rock-salt SrTe (space group Fm-3m, #225), (001) in-plane biaxial strain of +1.6% by DFT-LDA -> hole effective mass m_h* harmonically averaged over directions 0.317 mₑ, E_strained − E_unstrained 5.368 meV/atom, mean in-plane stress σ_∥ (positive = tensile) 1.508 GPa
TiNbCN (space group R3m, #160), +3.38% shear, axes [1-100] and [0001] by DFT (PBE) -> density of states within about 0.2 eV of the Fermi energy 0.355 states/eV per atom, E_strained − E_unstrained 7.278 meV/atom, shearing stress 6.555 GPa
VSnTe₄ (space group P2/m, #10) by rVV10 -> shortest V–neighbor distance in the first coordination shell 2.723 angstrom, distance from vanadium to the furthest atom in its first coordination sphere 2.762 angstrom
cubic PbHfO3 (space group Pm-3m) by RPBE (remark: doubtful: it includes the strain energy of another functional's geometry) -> formation energy from the elements -2.37 eV/atom
ordered Ta₀.₅Nb₀.₅VO₅ (space group Pm, #6), P = 5 GPa by DFT (PBE) -> D_calc 4.658 g cm⁻³, nearest-neighbor distance averaged over all atoms 1.784 angstrom, shortest Ta–neighbor distance in the first coordination shell 1.831 angstrom, distance from tantalum to the furthest atom in its first coordination sphere 1.908 angstrom, (V − V_0)/V_0 -15.33 %
YInO₃ (space group R32, #155) by DFT-LDA -> calculated band gap 2.71 eV [experiment: YInO3 (P63cm): band gap 3.8 eV (powder, diffuse reflectance edge)]
CaH₄ZnO₄, atomically thin sheet by optB88-vdW -> VBM depth below vacuum 4.73 eV
VPO3 (space group R3m) by AM05 (remark: not the ground state) -> net magnetic moment μ 0.00 μB per atom